First-principles data

compound; space group; functional; computed lowest direct bandgap [eV]; expt.
GeI2; Fd-3m; hybrid DFT (HSE06); 3.01; GeI2 (P-3m1): band gap = 2.59 eV (optical measurement)